orthorhombic Ni12Ta3Ti (space group No. 42)
functional: r2SCAN meta-GGA
root-mean-square Fermi velocity: 2.75 10⁵ m/s
plasma frequency along a: 3.60 eV
plasma frequency along b: 3.76 eV
plasma frequency along c: 2.70 eV

tetragonal BaCoGa6 (space group No. 123), (100) slab, nonmagnetic calculation
functional: DFT (PBEsol)
surface energy: 0.9 J/m²

tetragonal Ag12Te (space group No. 129)
functional: r²SCAN+rVV10
net magnetic moment: 0.0 μB per atom

Ni4Nb2O9 (space group Pbcn), neutral Ni vacancy, Ni-rich
functional: r²SCAN+U
formation energy: 3.9 eV

rocksalt CaS (space group No. 225)
functional: HSE06+D3
volume: 22 Å³ per atom
lab value: volume = 23.03 Å³/atom (diffraction)

orthorhombic Co3Ga13Rb2 (space group No. 38), (010) slab
functional: r²SCAN+rVV10
surface energy: 1.0 J/m²

tetragonal CrGe2 (space group No. 140)
functional: DFT (PBEsol)
shear modulus: 113 GPa
Young's modulus: 273 GPa

CaGdSc4O8 (space group Pmn21)
functional: r2SCAN meta-GGA
formation energy: -3.6 eV per atom

beta-B2O3
functional: HSEsol
formation energy: -2.6 eV per atom
lab value: B2O3 (hexagonal, P3121): formation enthalpy = -1272 kJ/mol

YbCo2Si2 (space group I4/mmm)
functional: r2SCAN meta-GGA
remark: the magnetic order is undecided
largest atomic moment: 0.34 μB
magnetisation: 0.05 T
size of the spin polarisation at Fermi level: 52 %
lead of parallel spins over the best other order: 1 meV per magnetic atom
lab value: saturation moment per atom = 0.28 μB (in a saturating field, along a, 0.05 K, Faraday magnetometry)

cubic Ni7Pt (space group No. 225), (100) slab
functional: r2SCAN meta-GGA
surface energy: 2.4 J/m²

hexagonal B6Bi3Hf12HgPb4Tl2 (space group No. 187)
functional: r²SCAN+rVV10
formation energy: -0.5 eV per atom

tetragonal CrFeO6W (space group No. 102)
functional: r²SCAN+U
bulk modulus: 221 GPa

V4P3S (space group P63/mmc)
functional: r2SCAN meta-GGA
volume: 14 Å³ per atom

tetragonal As2EuNi2 (space group No. 129), (100) slab
functional: r2SCAN meta-GGA
work function: 4.0 eV

monoclinic ClLaMoO4 (space group No. 14)
functional: r2SCAN meta-GGA
bulk modulus: 71 GPa

orthorhombic Ca2Cu2Ga (space group No. 71)
functional: r2SCAN meta-GGA
bulk modulus: 55 GPa

orthorhombic GaO6SnTa (space group No. 60), (010) slab
functional: r2SCAN meta-GGA
surface energy: 0.8 J/m²

orthorhombic IrNNa2 (space group No. 71)
functional: r2SCAN meta-GGA
shear modulus: 34 GPa
Young's modulus: 88 GPa

hexagonal Ba2Cl2PRb (space group No. 194)
functional: r²SCAN+rVV10
net magnetic moment: 0.0 μB per atom

hexagonal GaIn3N4 (space group No. 186)
functional: the study of doping limits (r²SCAN, against HSE06's band edges)
n-type doping limit below the conduction-band bottom: -2.53 eV
p-type doping limit above the valence-band top: 0.23 eV

cubic F2Zn (space group No. 225)
functional: HSE06 hybrid DFT
calculated band gap: 5.9 eV
lab value: F2Zn (P42/mnm): band gap = 7.0 eV

CaLaMgFeO6 (space group Pc)
functional: HSE06 hybrid DFT
calculated least direct gap: 2.64 eV

NbNiPd2 (space group I4/mmm)
functional: r2SCAN meta-GGA
density: 10.60 g/cm³
energy above competing phases: 45 meV/atom
cohesive energy: 5.16 eV/atom
states at Fermi level: 0.45 per eV per atom

tetragonal Ag2Br4Cs3F5H4 (space group No. 111)
functional: HSE06 hybrid DFT
calculated least direct gap: 3.95 eV
calculated band gap with spin-orbit coupling: 3.84 eV

Sr4IrO6 (space group R-3c)
functional: r²SCAN+rVV10
formation energy: -2.6 eV per atom

rhombohedral LaS2Tl (space group No. 166), (0001) slab
functional: r²SCAN+rVV10
surface energy: 0.3 J/m²

orthorhombic Se7Ta3 (space group No. 59), nonmagnetic calculation
functional: r²SCAN+rVV10
formation energy: -0.8 eV per atom

orthorhombic GaNdO4Sr (space group No. 33)
functional: rev-vdW-DF2
formation energy: -2.9 eV per atom

monoclinic Ca4Hf3N10Ta2 (space group No. 12), compare: mixture
functional: DFT (PBEsol)
volume in PBEsol: 12.92 Å³ per atom
formation energy in PBEsol: -1.521 eV per atom

Li2PbGeTe4 (space group I-42m)
functional: r²SCAN+rVV10
volume: 29 Å³ per atom

monoclinic GdIn15Se16Te8 (space group No. 8)
functional: HSE06 hybrid DFT
calculated band gap: 2.2 eV